DFT results

MoTlOCl4, two-dimensional (2D) nanosheet by HSE03 -> calculated largest energy gap near the Fermi level 2.063 eV, calculated ε(lowest unoccupied) − ε(highest occupied) 2.063 eV, maximum site-projected spin moment 0.465 Bohr magnetons
rhombohedral Ca4IrO6 [R-3c] by hybrid DFT (HSE06) -> calculated largest energy gap near the Fermi level 2.705 eV, calculated ε(lowest unoccupied) − ε(highest occupied) 0.988 eV, maximum site-projected spin moment 0.691 Bohr magnetons; vs experiment: ordered moment = 0.42 μB (for Ir, taking the moments' arrangement from a calculation, at 4 K, by neutron diffraction, on a powder)
orthorhombic MgAl2O4 [Cmcm], Mg-site P, 10% P by DFT (PBEsol) (remark: doubtful) -> calculated largest energy gap near the Fermi level 2.537 eV
triclinic Bi4V2O11 [P-1], Bi-site Mg (site 2 of 2), 1 in 8 by DFT (PBEsol) -> calculated largest energy gap near the Fermi level 1.735 eV, calculated ε(lowest unoccupied) − ε(highest occupied) 0.126 eV
RbCuC2 [P42/mmc], neutral Cu vacancy, 32-atom cell by M05-2X (remark: doubtful) -> calculated largest energy gap near the Fermi level 3.161 eV
tetragonal RuAl2 [I4/mmm] by hybrid DFT (HSE06) -> calculated largest energy gap near the Fermi level 0.478 eV, calculated ε(lowest unoccupied) − ε(highest occupied) 0.478 eV; vs experiment: RuAl2 (Fddd): band gap = 0.3 eV (polycrystal, 95% dense, Arrhenius fit of resistivity above 500 K)
rhombohedral PtN2O2 [R-3m], Pt-site Au, 1 in 7 by hybrid DFT (HSE06) (remark: doubtful) -> calculated largest energy gap near the Fermi level 1.068 eV
orthorhombic Al4GeSiO10 [Amm2], O-site N (site 4 of 6), 1 in 30 by HSE12 -> calculated largest energy gap near the Fermi level 3.983 eV, calculated ε(lowest unoccupied) − ε(highest occupied) 3.983 eV, total spin magnetic moment of the cell 1 Bohr magnetons, maximum site-projected spin moment 0.647 Bohr magnetons
monoclinic Cd2Zn4S3Se3 [Pm], neutral vacancy on the Zn sublattice (site 2 of 4), 24-atom cell by r2SCAN+D4 -> calculated largest energy gap near the Fermi level 1.815 eV, calculated ε(lowest unoccupied) − ε(highest occupied) 0.000 eV
trigonal KBiS2 [P-3m1], neutral Bi-on-S antisite defect, 36-atom cell by hybrid DFT (HSE06) -> calculated largest energy gap near the Fermi level 1.106 eV, calculated ε(lowest unoccupied) − ε(highest occupied) 0.173 eV, maximum site-projected spin moment 0.270 Bohr magnetons; vs experiment: undoped KBiS2 (R-3m): band gap = 1.55 eV (powder, diffuse reflectance)
rhombohedral SrNi2V2O8 [R-3], O-site F (4-fold site), 1 in 32 by hybrid DFT (HSE06) (remark: doubtful) -> calculated largest energy gap near the Fermi level 2.354 eV, calculated ε(lowest unoccupied) − ε(highest occupied) 2.354 eV, total spin magnetic moment of the cell 1 Bohr magnetons, maximum site-projected spin moment 1.698 Bohr magnetons
trigonal Ga8Se5S3 [P3m1] by r2SCAN+D3(BJ) -> calculated largest energy gap near the Fermi level 1.541 eV, calculated ε(lowest unoccupied) − ε(highest occupied) 1.541 eV
orthorhombic AlBNP [Pmc2_1], neutral vacancy on the Al sublattice, 64-atom cell by DFT (PBEsol) (remark: doubtful: the cell isn't fully relaxed) -> calculated largest energy gap near the Fermi level 0.466 eV, calculated ε(lowest unoccupied) − ε(highest occupied) 0.000 eV
In2Ge2O7 [Fd-3m], Zr substituting for In, 1 in 8 by DFT (PBEsol) -> calculated largest energy gap near the Fermi level 1.489 eV, calculated ε(lowest unoccupied) − ε(highest occupied) 0.000 eV; vs experiment: undoped In2Ge2O7 (C2/m): band gap = 4.43 eV
tetragonal RbMg4Bi3 [P4/mmm], Rb-site Cs, 1 in 4 by DFT (PBEsol) -> calculated largest energy gap near the Fermi level 0.409 eV, calculated ε(lowest unoccupied) − ε(highest occupied) 0.409 eV
monoclinic GeSi2N4 [P2_1/m], Si-site In (site 1 of 2), 1 in 8 by DFT (r2SCAN) -> calculated largest energy gap near the Fermi level 3.441 eV, calculated ε(lowest unoccupied) − ε(highest occupied) 0.067 eV
rhombohedral Ga2Al5As7 [R3m] by TPSS -> calculated largest energy gap near the Fermi level 1.327 eV, calculated ε(lowest unoccupied) − ε(highest occupied) 1.327 eV
cubic ScRhZn4 [F-43m] by mBEEF -> calculated largest energy gap near the Fermi level 0.456 eV, calculated ε(lowest unoccupied) − ε(highest occupied) 0.456 eV
ilmenite-type MgGeO3 by hybrid DFT (HSE06) -> calculated largest energy gap near the Fermi level 5.952 eV, calculated ε(lowest unoccupied) − ε(highest occupied) 5.952 eV; vs experiment: MgGeO3 (Pbca): optical gap = 5.68 eV (polycrystal, 295 K, diffuse reflectance)
trigonal NaIrS2 [P-3m1], neutral interstitial Li atom, 36-atom cell by hybrid DFT (HSE06) -> calculated largest energy gap near the Fermi level 2.157 eV, calculated ε(lowest unoccupied) − ε(highest occupied) 0.000 eV
cubic Rb3KH4 [Pm-3m], neutral vacancy on the H sublattice (next to 6 Rb), 32-atom cell by hybrid DFT (HSE06) -> calculated largest energy gap near the Fermi level 2.756 eV, calculated ε(lowest unoccupied) − ε(highest occupied) 0.812 eV, total spin magnetic moment of the cell 1 Bohr magnetons, maximum site-projected spin moment 0.019 Bohr magnetons
monoclinic La2Cl5At [Pm], neutral vacancy on the At sublattice, 32-atom cell by hybrid DFT (HSE06) (remark: doubtful: this method may have relaxed the cell to another structure than the given one) -> calculated largest energy gap near the Fermi level 2.674 eV, calculated ε(lowest unoccupied) − ε(highest occupied) 1.026 eV
trigonal GaB2P2Sb [P3m1] by hybrid DFT (HSE06) -> calculated largest energy gap near the Fermi level 0.922 eV, calculated ε(lowest unoccupied) − ε(highest occupied) 0.922 eV
c-BN by HSE06@PBE -> calculated largest energy gap near the Fermi level 5.866 eV, calculated ε(lowest unoccupied) − ε(highest occupied) 5.866 eV; vs experiment: band gap = 6.0 eV (cubic (zincblende), indirect)